Calculated properties

In experiments on InP (F-43m), the formation enthalpy is -75 kJ/mol (298 K, thermochemical tables). According to WC, zinc-blende InP (F-43m) (remark: doubtful: it includes the strain energy of another functional's geometry) has a ΔH_f of -0.22 eV per atom. According to PET-OMat-S (machine-learned potential), Ti3Co3SiGe2 (P-6) has a ΔH_f of -0.66 eV per atom.